{"formula": "Ca3Pd7As4", "sg": "C2/m", "case": "(20-1) surface", "xc": "r²SCAN", "surface energy [J/m2]": 0.9}
{"formula": "MgGa2", "sg": "P6_3/mmc", "xc": "the RPA on formation and cohesion (on r²SCAN's orbitals)", "cohesive energy by the RPA [eV per atom]": 2.41, "formation energy by the RPA [eV per atom]": -0.135, "experiment": "MgGa2 (phase not stated): formation enthalpy = -34.2 kJ/mol (referred to solid Mg and solid Ga)"}
{"formula": "Mg2Rh3Si", "sg": "Cmmm", "xc": "r²SCAN", "density [g/cm³]": 7.74, "energy above competing phases [meV/atom]": -32, "cohesive energy [eV/atom]": 4.84, "states at Fermi level [per eV per atom]": 0.21}
{"formula": "zinc-blende ruthenium mononitride", "xc": "r²SCAN", "volume [Å³/atom]": 12}
{"formula": "Ta2SeS2", "sg": "P21/m", "xc": "r²SCAN", "net moment [μB/atom]": 0.0}
{"formula": "Zr3CuO", "sg": "Cmcm", "xc": "the RPA on the bulk modulus (on r²SCAN's orbitals)", "bulk modulus by the RPA [GPa]": 153.7}
{"formula": "Ba3Nb2O7", "sg": "I4/mmm", "xc": "r²SCAN", "volume [Å³/atom]": 15}
{"formula": "NaYMgWO6", "sg": "P2_1", "case": "(001) surface", "xc": "r²SCAN", "remark": "may be polar", "surface energy [J/m2]": 1.9}
{"formula": "Nb3Fe8Al", "sg": "P3m1", "xc": "r²SCAN", "remark": "the magnetic order is undecided", "net moment [μB/atom]": 1.3}
{"formula": "Bi2Te3-type In2Te3", "sg": "R-3m", "xc": "r²SCAN+rVV10", "density [g/cm³]": 6.57, "energy above competing phases [meV/atom]": 50, "cohesive energy [eV/atom]": 2.93, "states at Fermi level [per eV per atom]": 0.22, "experiment": "In2Te3 (F-43m): cohesive energy = 2.72 eV per atom (heats of formation); In2Te3 (α, sphalerite, F-43m): density = 5.79 g/cm³"}
{"formula": "CaRh", "sg": "Cmcm", "xc": "r²SCAN", "remark": "the magnetic order is undecided", "largest atomic moment [μB]": 0.29, "magnetisation [T]": 0.00, "size of the spin polarisation at Fermi level [%]": 0.00, "lead of parallel spins over the best other order [meV per magnetic atom]": -4}
{"formula": "BaLa2Y2O7", "sg": "Cmc2_1", "xc": "HSE", "calculated band gap [eV]": 5.8}
{"formula": "KZnSb", "sg": "P-6m2", "xc": "r²SCAN", "bulk modulus [GPa]": 29}
{"formula": "Ti3TaIn2N2", "sg": "P3m1", "xc": "r²SCAN", "calculated band gap [eV]": 0.0}
{"formula": "ScTi2N3", "sg": "Immm", "xc": "r²SCAN+DMFT at 600 K with a fixed double counting, paramagnetic", "paramagnet's gap by DMFT [eV]": 0.0, "mass enhancement by DMFT": 1.17, "electronic heat capacity coefficient γ by DMFT, per formula unit [mJ/(mol K²)]": 5.7, "largest instantaneous local moment along one axis by DMFT [μB]": 1.42, "paramagnet's largest lasting local moment along one axis by DMFT [μB]": 0.10}
{"formula": "Ta3BC2", "sg": "Cmcm", "xc": "r²SCAN", "volume [Å³/atom]": 11}
{"formula": "trisodium antimonate (Na3SbO4)", "sg": "P2/c", "case": "(10-1) surface", "xc": "r²SCAN", "surface energy [J/m2]": 0.7}
{"formula": "Mn3N", "sg": "P6_322", "xc": "r²SCAN", "largest atomic moment [μB]": 3.11, "magnetisation [T]": 0.00, "size of the spin polarisation at Fermi level [%]": 0.00, "lead of parallel spins over the best other order [meV per magnetic atom]": -99.8}
{"formula": "NbVSi4", "sg": "P2", "xc": "r²SCAN", "bulk modulus [GPa]": 184}
{"formula": "ZrVO4", "sg": "P2/c", "xc": "r²SCAN+U", "energy of formation [eV/atom]": -3.1}
{"formula": "V3Cr2Ga", "sg": "P-3m1", "case": "(10-10) surface, no spin", "xc": "GGA-PBEsol", "surface energy [J/m2]": 3.0}
{"formula": "Ca2Cu6As5", "sg": "I4/mmm", "xc": "r²SCAN", "volume [Å³/atom]": 17}
{"formula": "Ni7Pd3", "sg": "C2/m", "case": "(100) surface", "xc": "r²SCAN", "work function [eV]": 4.4}
{"formula": "nickelous sulfate (NiSO4)", "sg": "Cmcm", "xc": "PBEsol+DMFT at 600 K, paramagnetic", "largest instantaneous local moment along one axis by DMFT [μB]": 1.92, "paramagnet's largest lasting local moment along one axis by DMFT [μB]": 1.89, "gap of the paramagnet by DMFT [eV]": 6.1}
{"formula": "Mg4HgS5", "sg": "R3m", "xc": "derived from DFT (r²SCAN)", "band gap of the r2SCAN run from which G0W0 starts [eV]": 1.71}
{"formula": "AgBi5S8", "sg": "F-43m", "xc": "HSE", "remark": "with spin-orbit coupling", "energy above competing phases [meV/atom]": 43}
{"formula": "ZnMo2O4", "sg": "Ima2", "xc": "r²SCAN", "largest atomic moment [μB]": 0.66, "magnetisation [T]": 0.00, "size of the spin polarisation at Fermi level [%]": 0.00}
{"formula": "ZnCoF6", "sg": "R-3", "xc": "r²SCAN", "magnetisation μ0M in r2SCAN [T]": 0.00}
{"formula": "Sc5Al", "sg": "P2_1/m", "xc": "r²SCAN", "bulk modulus [GPa]": 63}
{"formula": "barium hypomanganate (Ba3Mn2O8)", "sg": "R-3m", "xc": "r²SCAN+U", "volume [Å³/atom]": 16, "experiment": "volume = 15.53 Å³/atom (295 K, diffraction)"}
{"formula": "MgCdSe2", "sg": "Pmn21", "xc": "HSE", "calculated band gap [eV]": 2.4}
{"formula": "K3Cu3P2", "sg": "R-3m", "xc": "r²SCAN+rVV10", "density [g/cm³]": 3.40, "energy above competing phases [meV/atom]": -40, "cohesive energy [eV/atom]": 3.18}